Calculated properties

In the lab, Ba2Nb5O9 (P4/mmm) shows a = 4.17, c = 12.228 Å (diffraction). DFT-r2SCAN gives Ba2Nb5O9 (barium niobium oxide) (P4/mmm) a lattice parameter along the a axis of 4.179 Å, a cell length c of 12.24 Å, a ρ_calc of 6.857 g/cc, an average nearest-neighbor distance of 2.163 Å, a d_min(Ba–first shell) of 2.853 Å and a largest Ba–ligand distance in the first coordination shell of 2.957 Å.

DFT-PBEsol gives TaNbMo12 intermetallic (R-3) (+1.5% isotropic strain within the (0001) plane) an average volume per atom of 15.8 Å³ per atom.

SCAN predicts that GaScAl2N4 (I-4m2) has a mh* (harmonic average over directions) of 0.441 m_0.

BLYP gives Ga3 N2 P1 (R3) (remark: doubtful: it includes the strain energy of another functional's geometry) a formation energy per atom of -0.16 eV/atom.

In experiments on NbS2 (phase not stated), the formation enthalpy is -356 kJ/mol (298.15 K). r²SCAN+D3(BJ) predicts that 2H-NbS2 (P63/mmc) has a formation energy per atom of -1.28 eV/atom.

GAM predicts that Ag2Sn3 (P63/mmc) (remark: doubtful: it includes the strain energy of another functional's geometry) has a formation energy per atom of 0.22 eV/atom.

HSE06+D3 predicts that fluorine (Fmmm) (at 4 GPa) has an average volume per atom of 12.0 Å³ per atom.

MS-B86bl predicts that SrMg2InGe (I4mm) has an average DOS within approximately ±0.2 eV of the Fermi level of 0.270 states/eV per atom.

DFT-r2SCAN gives O3 Sb1 Sr1 (C2/m) a bulk modulus B of 142 GPa.

DFT-PBEsol gives Li2 Lu2 Pb1 Pd2 Si1 (R3m) a computed E_gap of 0.37 eV.

In experiments on unstrained SiC (phase not stated), the refractive index is 2.64 (at 632 nm). DFT-r2SCAN gives 8H-silicon carbide (P63mc) ([11-20], [1-100] shear strain component = +3.6%) a strong-absorption edge at α = 10 × 10⁴ cm⁻¹ of 5.073 eV, an optical reflectivity at a wavelength of 589 nm of 20.43 %, a n(589 nm) of 2.649, a 589 nm extinction coefficient of 0.000, a n(193 nm) of 4.015 and a 193 nm extinction coefficient of 1.115.

PET-OMat-S (machine-learned potential) gives Cd4 Se3 Te3 Zn2 (Cm) a bulk modulus B of 42 GPa.

DFT-r2SCAN gives lithium hexafluorotantalate (P42/mcm) a Debye temperature from elastic wave velocities of 229.0 K.

DFT-HSE06 gives WPd3Cu2 (P4/mmm) (-2% biaxial strain in the (001) plane) an average DOS within approximately ±0.2 eV of the Fermi level of 0.416 states/eV per atom.

DFT (LDA) gives C6H2B2Cl2O4 (P-1) (at 4 GPa) (remark: doubtful) a mh* (harmonic average over directions) of 1.316 m_0.

DFT-PBEsol gives HfGa2F8 (hafnium gallium fluoride) (C2/m) a formation energy per atom of -2.95 eV/atom.